Bulk modulus: calculated and measured

scrutinyite-type SnO2: calculated: DFT-PBEsol 182.5 GPa; PET-OMat-S (machine-learned potential) 166.7 GPa; PET-OMat-S+D3(BJ) (machine-learned potential) 175.1 GPa | expt.: 208 GPa (powder, X-ray diffraction in a diamond anvil cell); 199 GPa (powder, X-ray diffraction in a diamond anvil cell)
chalcopyrite AgInSe2 (I-42d): calculated: DFT (r2SCAN) 51 GPa; DFT-PBEsol 54.05 GPa; DFT-PBE 44.68 GPa | expt.: 42 GPa (chalcopyrite)
EuVO4 (I41/a): calculated: DFT (r2SCAN) 138 GPa | expt.: 135 GPa (powder, high-pressure XRD in methanol-ethanol-water)
xenotime-type LuPO4: calculated: DFT-PBE 141 GPa; hybrid DFT (HSE06) 153 GPa; DFT (LDA) 176 GPa | expt.: 169.3 GPa (Hill average of elastic constants measured by Brillouin scattering); 184 GPa (powder, high-pressure X-ray diffraction)
CaB6 (Pm-3m): calculated: DFT (r2SCAN) 155 GPa; hybrid DFT (HSE06) 155.9 GPa; DFT-PBE 149.7 GPa | expt.: 170 GPa (powder, synchrotron XRD in a diamond anvil cell at room temperature)
alpha-Dy: calculated: DFT (r2SCAN) 42 GPa; DFT-PBEsol 42.3 GPa; revTPSS 41.6 GPa | expt.: 40.3 GPa (piston-cylinder compression); 40.5 GPa (CRC handbook value); 38.4 GPa (measurement temperature between 1 and 300 K)
Ca2Sb2O7 (Imma): calculated: r2SCAN+U 156 GPa; DFT (r2SCAN) 156 GPa; r2SCAN+rVV10 160 GPa | expt.: 154.6 GPa (295 K, high-pressure X-ray diffraction to 9.23 GPa)
antifluorite Li2S (Fm-3m): calculated: DFT-PBEsol 42.49 GPa; DFT (r2SCAN) 42 GPa; DFT (LDA) 46.18 GPa | expt.: 41 GPa; 52 GPa
K2CrO4 (Pnma): calculated: r2SCAN+rVV10 34 GPa | expt.: 26 GPa
hexagonal La2O3 (P-3m1): calculated: vdW-DF2 107 GPa; DFT (LDA) 132 GPa; DFT-PBE 114.3 GPa | expt.: 113 GPa (A-type hexagonal); 102 GPa (powder, high-pressure X-ray diffraction)
CrBr3 (R-3): calculated: r2SCAN+U+rVV10 21.2 GPa; r2SCAN+rVV10 22 GPa | expt.: 23 GPa (rhombohedral layered, ambient-pressure phase, 300 K, high-pressure X-ray powder diffraction)
Ti2GaN (P63/mmc): calculated: DFT (r2SCAN) 172 GPa; DFT-PBE 158 GPa; DFT-PBEsol 172 GPa | expt.: 189 GPa (powder, synchrotron XRD in a diamond anvil cell to 50 GPa)
rock-salt UN: calculated: MACE-MPA-0 (machine-learned potential) 203.5 GPa; DFT (LDA) 254.8 GPa; DFT-PBEsol 238.1 GPa | expt.: 203 GPa
hexagonal VSi2: calculated: DFT (LDA) 193.1 GPa; DFT (r2SCAN) 188 GPa; MACE-MPA-0 (machine-learned potential) 224.8 GPa | expt.: 167.2 GPa (single crystal, Hill average of measured single-crystal elastic constants)
CeCu2Si2 (I4/mmm): calculated: hybrid DFT (HSE06) 109 GPa; DFT-PBEsol 129 GPa; DFT (r2SCAN) 113 GPa | expt.: 125 GPa; 120 GPa; 110 GPa
dwornikite (NiSO4·H2O): calculated: PBE0 64.1 GPa; DFT (r2SCAN) 69.3 GPa; DFT (LDA) 83.1 GPa | expt.: 60 GPa (monoclinic kieserite type (alpha), high-pressure crystallography); 63.4 GPa (single crystal, single-crystal XRD in a diamond-anvil cell to 2.3 GPa)